DFT (PBE) predicts that tetragonal InSn (space group I$\bar{4}$m2) has a unit-cell edge length a of 5.939 Å, a c-axis lattice parameter of 3.205 Å, a density ρ of 6.862 g/cm3, an average nearest-neighbor distance of 3.076 Å and a mean interatomic distance between indium and its 6 nearest neighbouring atoms of 3.119 Å.
r2SCAN+rVV10+SOC predicts that a (010) slab of orthorhombic TiNbB$_2$ (space group Amm2) (t$_{film}$ = 6.5 Å) has a work function Φ of 4.03 eV.
r2SCAN meta-GGA gives the (010) surface of ZrSn2 (space group Fddd) (4.8 Å film) a work function Φ of 4.56 eV.
DFT (PBE) gives a (11$\bar{2}$0) slab of trigonal PbSnSSe (space group P3m1) (t$_{film}$ = 6.2 Å) an E$_{vac}$ − E$_{CBM}$ of 4.12 eV.
DFT-LDA gives HfTiSi4 (space group Amm2) an electronic density of states near the Fermi level (within about 0.4 eV) of 0.283 states/eV per atom.
DFT (PBE) predicts that neutral H in an interstitial position in monoclinic Bi$_2$Sb$_2$Se$_3$Te$_3$ (space group Cm) (30 atoms per supercell, pure elements as reference) (remark: doubtful: it includes the strain energy of another functional's geometry) has a formation energy of 1.31 eV.
DFT-LDA gives a (001) slab of monoclinic Cu$_3$Al$_2$ (space group C2/m) (t$_{film}$ = 15.5 Å) an electronic density of states near the Fermi level (within about 0.2 eV) of 0.294 states/eV per atom.
r2SCAN meta-GGA predicts that Ga substituting for Cd in CdHgZnTe3 (space group P3m1) (1 in 4) has a unit-cell edge length a of 4.523 Å, a c-axis lattice parameter of 11.18 Å, a mean distance between the dopant and its 4 nearest neighbours of 2.744 Å and a relative variation of the volume per atom of -0.163 %.
optB88-vdW predicts that P substituting for S in Sn2SSe3 (space group P2/m) (1 in 4) (remark: doubtful: the moment doesn't fit the electron count, so bands are partly filled on this k-mesh) has a total spin magnetic moment of the cell of 0.881 μ_B and a largest on-site spin moment of 0.222 μ_B.
PBE+D3(BJ) gives Ga substituting for Pb in 2H-PbI$_2$ (doped at 1 in 9, biaxially strained by -0.75% in the (0001) plane) a unit-cell edge length a of 4.524 Å, a c-axis lattice parameter of 6.944 Å, a mean distance between the dopant and its 6 nearest neighbours of 3.016 Å and a relative variation of the volume per atom of -1.171 %.
Experimentally, K2O (Fm-3m) has a = 6.41 Å (C1). r2SCAN meta-GGA gives antifluorite K$_2$O (space group Fm$\bar{3}$m) a unit-cell edge length a of 6.372 Å.
Measurements on the (001) surface of TiO2 (P42/mnm) find an ionisation energy of 7.57 eV (single crystal, (001) face, UPS work function plus XPS valence-band edge). DFT (PBE) gives the (001) surface of rutile TiO2 (space group P42/mnm) (7.4 Å film) a valence band maximum below the vacuum level of 5.68 eV.
DFT (PBE) gives the (001) surface of WPdSi (space group Pnma) (11.2 Å film) a work function Φ of 4.60 eV.
DFT (PBEsol) predicts that hexagonal Zr$_6$FeTe$_2$ (space group P$\bar{6}$2m) has an electronic density of states near the Fermi level (within about 0.4 eV) of 0.855 states/eV per atom.
r2SCAN meta-GGA gives a neutral Mn monovacancy in tetragonal KMnBi (space group P4/nmm) (24 atoms per supercell, pure elements as reference) a formation energy of 1.44 eV.
As measured, PbCl2 (Pnma) has a band gap of 4.86 eV (probably a direct gap, at an unstated temperature, from optical spectra, on microcrystals embedded in NaCl). HSE06@PBE predicts that a (010) slab of cotunnite (PbCl$_2$) (space group Pnma) (t$_{film}$ = 6.7 Å) has a theoretical band gap of 3.73 eV.